BiLi2CsBr6 (R-3, No. 148) was studied in HSE03, where its calculated direct band gap equals 4.098 eV. Within SOGGA11, cubic spinel In2CdO4 ((111) biaxial strain, ε = +2.4%) is found to have a strain energy Es of 9.629 meV per atom and a ⟨σ∥⟩ (tension positive) of 4.659 GPa. Be4SeO7 (F-43m, No. 216) was studied in PBEsol, where its formation energy from the elements equals -2.0 eV atom⁻¹. Within HSE06, BN (P-6m2, No. 187) (at 3 GPa) is found to have a calculated direct band gap of 5.735 eV. In the lab, BN (hexagonal (h-BN), P63/mmc) shows a smallest direct gap of 6.45 eV (film, doped, 300 K, photocurrent excitation spectroscopy).